At the PBEsol level, AuZr (space group #129) shows an E$_{form}$ of -0.58 eV/atom. According to PET-OMat-S (machine-learned potential), TaMoPd10 (space group C2/m) has a G$_{VRH}$ of 73.39 GPa, a Young's modulus E in the Hill approximation of 193.3 GPa, a ν$_{VRH}$ of 0.317, a longitudinal acoustic velocity (polycrystalline average) of 4.764 km s⁻¹, a S-wave velocity of the polycrystalline material of 2.466 km s⁻¹ and a θ$_{D}$^el of 330.5 K. At the MS1 level, CaTi2Pt3 (space group P4/mmm) shows a DOS within ~0.2 eV of E$_{F}$ of 0.744 states/eV per atom. According to r2SCAN, Ba2ZnH6 (space group P-3m1) has a lowest optical-branch frequency at the BZ center (negative for an imaginary mode) of 97.24 cm-1, a one-third of the trace of the high-frequency dielectric tensor of 5.255, a long-wavelength index of refraction (isotropic average) of 2.292 and a birefringence (n$_{e}$ − n$_{o}$) of -0.081. According to PBEsol, CuSc$_{2}$Zr$_{2}$ (space group #139) (on the lattice of Sc2Zr2Ag) has a resistivity ρ at 300 K of 97.0 micro-ohm cm. At the r2SCAN level, AsLiSr (space group #187) shows a hole eff. mass (directional harmonic avg.) of 0.534 m0. According to PBEsol, PdY$_{3}$Zn$_{2}$ (space group #123) has a lowest optical-branch frequency at the BZ center (negative for an imaginary mode) of 72.93 cm-1. At the PBEsol level, Ag$_{7}$Si (space group #225) shows a K$_{0}$ of 120 GPa. According to HSE06, CNNb$_{2}$Ta$_{2}$ (space group #156) has a volume of 13.6 Å3/atom. According to r2SCAN, H$_{4}$PdSr$_{2}$ (space group #139) has an E$_{form}$ of -0.63 eV/atom. At the r2SCAN level, BHg$_{2}$LiSe$_{4}$ (space group #82) (+3% biaxial strain in the (001) plane) shows a volume of 23.6 Å3/atom. According to PBEsol, VW (space group Cmme) (on the lattice of TaW) has a DOS within ~0.2 eV of E$_{F}$ of 1.092 states/eV per atom and a mean Fermi velocity ⟨v$_{F}$⟩ of 3.662 10⁵ m/s. At the HSE12s level, SrTiNb2O8 (space group C2/m) shows a lowest optical-branch frequency at the BZ center (negative for an imaginary mode) of 73.13 cm-1. According to HISS, AgAl$_{6}$Ti (space group #123) (on the lattice of TiCuAl6) has a DOS within ~0.2 eV of E$_{F}$ of 0.429 states/eV per atom. At the HSE06+BSE level, MgO$_{3}$Ti (space group #63) (on the lattice of MgGeO3) shows a ground-state direct-exciton binding energy of 0.549 eV and a RI at 589 nm (incl. excitons) of 2.401. As measured, unstrained MgO3Ti (geikielite (hexagonal), R-3) has a refractive index of 2.19 (mean index). According to PET-OMAD-S (machine-learned potential), WP (space group P-6m2) has a volume of 14.2 Å3/atom. As measured, WP (Pnma) has a volume of 14.39 Å³/atom (diffraction).